Calculated properties

crystal, space group, case, method, remark, result, observed
CsLiZnS2, "I-4m2, tetragonal", -, r2SCAN+D3(BJ), -, formation energy -1.41 eV/atom, -
Y2CrN, "R-3m, rhombohedral", (0001) in-plane biaxial strain of -1.5%, HSE06, without LO-TO splitting, highest zone-center phonon 381 cm-1, -
ZrSi2N4, R3m, on the lattice of ZrGe2N4, AK13, -, calculated smallest direct gap 2.253 eV, -
ZrMoZn4, "F-43m, cubic", "(111)-plane biaxial strain: +1%, cell clamped out of plane", HSE06, -, lowest optical phonon at the zone centre (negative if imaginary) 90.04 cm⁻¹, -
Hf2TiN3, "I4/mmm, tetragonal", -, PBEsol, -, resistivity from phonons at 300 K (in the basal plane) 16.97 μΩ cm; resistivity from phonons at 300 K (along c) 38.08 μΩ cm; electron-phonon coupling constant λ 0.784; electrons' mean free path at 300 K 4.344 nm, -
Ru3Zn, "P4/mmm, tetragonal", -, HSE06, -, density of states within about 0.2 eV of the Fermi level 0.850 states/eV per atom; mean Fermi velocity 4.877 10⁵ m/s; shear modulus (Hill average) 114.2 GPa; Young's modulus (Hill average) 297.2 GPa; elastic constant C11 448.7 GPa; elastic constant C12 133.7 GPa, -
Li3P (lithium phosphide), "Pm-3n, cubic", -, MACE-MPA-0 (machine-learned potential), -, volume 13.6 Å³/atom, "Li3P (P63/mmc): volume 14.63 Å³/atom (167 K, diffraction)"
Cd3PBrI2, "Pm, monoclinic", -, PBEsol, -, calculated smallest direct gap 1.239 eV, -
LiZnAs (lithium zinc arsenide), "F-43m, cubic", at the lattice parameters of LiZnP, GW (G0W0 from PBE), -, calculated smallest direct gap 2.158 eV, unstrained LiZnAs (F-43m): band gap 1.51 eV
CsAcTeSe, R3m, "+1% uniaxial strain along [11-20], other dimensions held", r²SCAN, -, static dielectric constant 11.1, -
RuIrNiAl3, "P4mm, tetragonal", -, SevenNet-l3i5 (machine-learned potential), -, shear modulus (Hill average) 59.64 GPa; Young's modulus (Hill average) 162.6 GPa; elastic constant C11 285.0 GPa; elastic constant C12 166.1 GPa; elastic constant C13 156.1 GPa; elastic constant C33 263.9 GPa, -
Pd2Ag2Zn, I4/mmm, -, r²SCAN, -, volume 15.4 Å³/atom, -
PbSnSe2, "Cm, monoclinic", -, HSE06, -, calculated band gap 0.69 eV, -
Au3TaSe2Te2, "Cmm2, orthorhombic", -, PET-OMAD-S (machine-learned potential), -, bulk modulus 29 GPa, -
Cu3S2, "R32, rhombohedral", -, r²SCAN, -, "Drude plasma energy (mean over directions) 2.718 eV; Drude plasma energy (in the basal plane) 2.901 eV; Drude plasma energy (along c) 2.309 eV; resistivity times mean free path, ρλ (mean over directions) 11.60 10⁻¹⁶ Ω m²; resistivity times mean free path, ρλ (in the basal plane) 10.19 10⁻¹⁶ Ω m²; resistivity times mean free path, ρλ (along c) 16.04 10⁻¹⁶ Ω m²", -
MgS (magnesium sulfide), "P4/nmm, tetragonal", -, HSE06+BSE, -, refractive index at 589 nm with excitons 2.356, "MgS (Fm-3m): refractive index 2.271 (at 589 nm, 298 K)"
Si7Ge, I-42m, -, r²SCAN, -, elastic constant C33 163.7 GPa; elastic constant C44 81.18 GPa; Poisson's ratio (Hill average) 0.210; Vickers hardness (empirical estimate) 10.26 GPa; longitudinal speed of sound in a polycrystal 8.219 km/s; transverse speed of sound in a polycrystal 4.981 km/s, -
HgAl4As4Se, R3m, -, PET-OMat-S (machine-learned potential), -, elastic constant C44 29.86 GPa; Poisson's ratio (Hill average) 0.267; longitudinal speed of sound in a polycrystal 4.807 km/s; transverse speed of sound in a polycrystal 2.709 km/s; elastic Debye temperature 308.1 K, -
TiZr2S3Se3, "P3m1, trigonal", -, LAK, doubtful: it includes the strain energy of another functional's geometry, formation energy -1.53 eV/atom, -
LaAlCO, "P63mc, hexagonal", -, PBEsol, -, elastic constant C13 104.5 GPa; elastic constant C33 196.9 GPa; elastic constant C44 93.32 GPa; Poisson's ratio (Hill average) 0.283; longitudinal speed of sound in a polycrystal 6.561 km/s; transverse speed of sound in a polycrystal 3.607 km/s, -
SrLi2PtPb, I4mm, -, LDA, doubtful: it includes the strain energy of another functional's geometry, formation energy -0.45 eV/atom, -
ZnSiSe3, "R-3, rhombohedral", -, LDA, doubtful: it relaxed to a cell whose proportions differ from the given one's by over 8%, volume 20.2 Å³/atom, -
Na3LaAc2Te6, "C2/m, monoclinic", -, r²SCAN, -, formation energy -1.67 eV/atom, -
TaVMoRu, F-43m, -, PBEsol+SOC, -, density of states within about 0.2 eV of the Fermi level 0.519 states/eV per atom, -